tantalum pentoxide (Ta2O5) (Cmmm, #65), [100] axis strained uniaxially by +3% | PBE | calculated direct band gap 2.691 eV; vs lab value: unstrained Ta2O5 (Amm2): band gap = 4.0 eV (powder, diffuse reflectance)